{"formula": "CrMnSnO6", "sg": "P312, trigonal", "xc": "PBEsol+DMFT", "calculated band-gap energy [eV]": 0.00}
{"formula": "gadolinium oxytelluride", "sg": "I4/mmm, tetragonal", "xc": "DFT-r2SCAN", "V/N [Å³ per atom]": 19.8, "expt.": "volume = 19.67 Å³/atom (diffraction)"}
{"formula": "Hg2Mg4STe5", "sg": "P3m1, trigonal", "xc": "TM", "V/N [Å³ per atom]": 25.1}
{"formula": "TaTe2", "sg": "Fmm2", "xc": "DFT (LDA)", "density of electronic states g(E) within roughly 0.2 eV on either side of the Fermi level [states/eV per atom]": 0.910, "mean carrier speed at the Fermi energy [10⁵ m/s]": 2.667}
{"formula": "LiAuAl2Se4", "sg": "I-42m", "xc": "TASK", "remark": "doubtful", "harmonic mean of the directional hole effective masses [m_e]": 0.948}
{"formula": "ZrB12", "sg": "Fm-3m", "case": "-1.2% biaxial strain in the (111) plane", "xc": "DFT-PBEsol", "remark": "without LO-TO splitting", "highest phonon wavenumber at q = 0 (without LO–TO splitting) [cm⁻¹]": 1144, "expt.": "unstrained ZrB12 (Fm-3m): highest zone-centre phonon = 1090 cm⁻¹ (single crystal, polarised Raman scattering)"}
{"formula": "La6Mn2InGaS14", "sg": "P3", "case": "spins ferromagnetic", "xc": "DFT-PBEsol", "V/N [Å³ per atom]": 22.4}
{"formula": "Nb6Ta", "sg": "I4/mmm, tetragonal", "xc": "SevenNet-l3i5 (machine-learned potential)", "V/N [Å³ per atom]": 18.3}
{"formula": "Pt4ScLa3", "sg": "P4/mmm, tetragonal", "xc": "DFT-r2SCAN", "remark": "without LO-TO splitting", "highest phonon wavenumber at q = 0 (without LO–TO splitting) [cm⁻¹]": 228}
{"formula": "VRe8", "sg": "I4/mmm", "xc": "DFT-PBEsol", "formation enthalpy [eV per atom]": 0.16}
{"formula": "Pb2HfMgO6", "sg": "F-43m, cubic", "xc": "GAM", "conduction-band effective mass [m_e]": 0.36}
{"formula": "Ru2PtPdNi4", "sg": "Pmm2", "xc": "DFT-PBEsol", "V/N [Å³ per atom]": 12.3}
{"formula": "NiSeTe", "sg": "P213, cubic", "xc": "DFT-r2SCAN", "reflectivity at 589 nm [%]": 58.75, "refractive index at a wavelength of 589 nm": 2.718, "extinction coefficient κ (λ = 589 nm)": 3.541, "refractive index at a wavelength of 193 nm": 1.668, "extinction coefficient κ (λ = 193 nm)": 1.536}
{"formula": "ZnCo2Y3", "sg": "P4/mmm, tetragonal", "xc": "DFT-PBEsol", "Debye temperature derived from elastic moduli [K]": 307.6}
{"formula": "CsLaS2", "sg": "R-3m", "case": "+1.6% biaxial strain in the (11-20) plane", "xc": "DFT-PBEsol", "remark": "without LO-TO splitting", "highest phonon wavenumber at q = 0 (without LO–TO splitting) [cm⁻¹]": 235}
{"formula": "Hg3Zn2S5", "sg": "Cm", "xc": "AM05", "conduction-band effective mass [m_e]": 0.07}